Calculated properties

YLuZr₂O₇ (space group Imma, #74); DFT-PBEsol (remark: without LO-TO splitting); top zone-centre optical mode: 772 cm-1
Mg₂PI (space group R3m, #160); vdW-DF2 (remark: without LO-TO splitting); top zone-centre optical mode: 383 cm-1
Ba₂NbSnO₆ (space group P4/mmm, #123); SevenNet-l3i5 (machine-learned potential) (remark: without LO-TO splitting); top zone-centre optical mode: 554 cm-1
C15 ZrV2 (space group Fd-3m), -2.4% biaxial strain in the (001) plane; DFT-r2SCAN (remark: without LO-TO splitting); top zone-centre optical mode: 238 cm-1
ZnPbPAs (space group P3m1, #156); DFT (LDA) (remark: without LO-TO splitting); top zone-centre optical mode: 300 cm-1
GeBiSbS4, sheet; DFT (LDA) (remark: without LO-TO splitting); top zone-centre optical mode: 291 cm-1
NaGe₂ (space group P3̄m1, #164); DFT-PBEsol (remark: without LO-TO splitting); top zone-centre optical mode: 245 cm-1
AlB2-type zirconium diboride; DFT-PBEsol (remark: without LO-TO splitting); top zone-centre optical mode: 790 cm-1
Y₂Sc₂AlInAs₆ (space group P2/m, #10); MACE-MPA-0 (machine-learned potential) (remark: without LO-TO splitting); top zone-centre optical mode: 217 cm-1
Ti2RuCu (space group P4mm); DFT-PBEsol (remark: without LO-TO splitting); top zone-centre optical mode: 305 cm-1
GaAlAsSb (space group R3m, #160); DFT-PBEsol (remark: without LO-TO splitting); top zone-centre optical mode: 323 cm-1
HfSnO₄ (space group Cmmm, #65); DFT-PBE (remark: without LO-TO splitting); top zone-centre optical mode: 738 cm-1
ordered Sn₀.₅Ge₀.₅Se (space group Pm, #6); DFT (LDA) (remark: without LO-TO splitting); top zone-centre optical mode: 142 cm-1
rutile SnO2 (space group P42/mnm), +0.8% biaxial strain in the (001) plane; DFT-PBEsol (remark: without LO-TO splitting); top zone-centre optical mode: 720 cm-1; vs lab value: unstrained SnO2 (rutile, P42/mnm): highest zone-centre phonon = 782 cm⁻¹ (single crystal, B2g)
ordered Nb₀.₅Ta₀.₅ (space group P4/mmm, #123); DFT-PBE (remark: without LO-TO splitting); top zone-centre optical mode: 182 cm-1
anatase titanium dioxide, -2.25% uniaxial strain along [001]; DFT-PBE (remark: without LO-TO splitting); top zone-centre optical mode: 592 cm-1; vs lab value: unstrained TiO2 (anatase, I41/amd): highest zone-centre phonon = 639 cm⁻¹ (powder, Raman)